rhombohedral CdTiN$_2$ (space group R$\bar{3}$m), under biaxial strain of +0.8% in the (0001) plane
functional: GGA-PBEsol
volume: 11 Å³/atom

scotlandite (PbSO$_3$), under uniaxial strain of +1% in the [001] direction
functional: GGA-PBEsol
longest S–neighbour distance in the first coordination sphere: 1.544 Å
average Poisson strain: -0.219 %

rhombohedral InAlO$_3$ (space group R3c)
functional: SevenNet-l3i5 (machine-learned potential)
incompressibility: 167 GPa

Hg6S5Se (space group P3m1)
functional: GGA-PBEsol
incompressibility: 58 GPa

orthorhombic W$_2$MoO$_9$ (space group Cmmm), under biaxial strain of +1.6% in the (100) plane
functional: MACE-MPA-0 (machine-learned potential)
volume: 16 Å³/atom

monoclinic LiInCo$_2$O$_4$ (space group C2/m), with the lattice vectors of LiAgCo$_2$O$_4$
functional: RPBE
near-Fermi-level density of states (DOS, window half-width ≈ 0.2 eV): 0.463 states/eV per atom
spin polarization near E$_F$: -99.07 %
highest spin magnetic moment among all atomic sites: 2.536 μB

tetragonal SrMgH$_4$ (space group P4/mmm)
functional: GGA-PBE
E$_{form}$: -0.2 eV atom⁻¹

monoclinic Mg$_2$CdZn$_5$O$_8$ (space group Cm)
functional: GGA-PBEsol
volume: 12 Å³/atom

monoclinic Cu$_2$Ag$_5$In$_3$ (space group Pm)
functional: r²SCAN
near-Fermi-level density of states (DOS, window half-width ≈ 0.2 eV): 0.304 states/eV per atom

monoclinic Li$_4$YTaO$_6$ (space group C2)
functional: GW (G₀W₀@PBEsol)
calculated direct gap E$_g$,dir: 6.001 eV

orthorhombic GaAlNP (space group Pmm2), biaxially strained by +2% in the (001) plane, cell otherwise fixed
functional: DFT-LDA
total energy per atom referenced to zero strain: 9.975 meV atom⁻¹
avg. in-plane stress (+ = tension): 5.178 GPa

In4GaYN6 (space group Cm)
functional: r²SCAN
ρ: 6.368 g/cm3
mean nearest-neighbor separation: 2.079 Å
unit cell dimension a: 6.124 Å
cell parameter along the b axis: 10.59 Å
c-axis lattice parameter: 5.643 Å
conventional-cell β: 90.03 degrees

cubic Ba$_2$CaOsO$_6$ (space group Fm$\bar{3}$m), under biaxial strain of +1.5% in the (111) plane
functional: GGA-PBEsol
remark: doubtful
shortest Os–neighbor distance in the first coordination shell: 1.931 Å
longest Os–neighbour distance in the first coordination sphere: 1.931 Å

KCa4AsO3 (space group P-6m2)
functional: PBE0@PBE
calculated band gap: 2.8 eV

tetragonal Fe$_2$Co$_2$Ni$_3$ (space group I4mm)
functional: GGA-PBE
E$_{form}$: 0.0 eV atom⁻¹

cubic LiIrAl$_2$ (space group Fm$\bar{3}$m)
functional: GGA-PBEsol
volume: 13 Å³/atom
lab value: volume = 13.54 Å³/atom (diffraction)

monoclinic Ta$_3$W$_2$Ru$_5$ (space group P2/m), under biaxial strain of +2% in the (001) plane
functional: MACE-MPA-0 (machine-learned potential)
total energy per atom referenced to zero strain: 16.60 meV atom⁻¹
avg. in-plane stress (+ = tension): 8.146 GPa

cubic Sn$_2$ZrPbO$_6$ (space group Fm$\bar{3}$m)
functional: GGA-PBEsol
ρ: 7.294 g/cm3
mean nearest-neighbor separation: 2.232 Å
unit cell dimension a: 8.317 Å
mean bond length between the Sn site and its 12 nearest neighbours: 2.941 Å

demicheleite-(Cl) (BiSCl) (space group Pnma), 3 GPa
functional: PBE+D3
hole conductivity effective mass (directional harmonic mean): 0.567 m_0

trigonal LiMgGa$_2$Ge$_2$ (space group P3m1), sheared by +6.75% between the [0001] and [1$\bar{1}$00] axes
functional: r²SCAN
near-Fermi-level density of states (DOS, window half-width ≈ 0.2 eV): 0.270 states/eV per atom

tetragonal TiNbO$_4$ (space group P$\bar{4}$m2)
functional: r²SCAN
near-Fermi-level density of states (DOS, window half-width ≈ 0.2 eV): 0.557 states/eV per atom
spin polarization near E$_F$: 97.13 %
highest spin magnetic moment among all atomic sites: 0.421 μB

Cd2FePO6 (space group Cmc21)
functional: r²SCAN
highest spin magnetic moment among all atomic sites: 4.050 μB

monoclinic Sn$_8$SSe$_3$Te$_4$ (space group C2/m)
functional: optB88-vdW
E$_{form}$: -0.4 eV atom⁻¹

WMoAl10 (space group P312), at 8 GPa
functional: r²SCAN
volume: 14 Å³/atom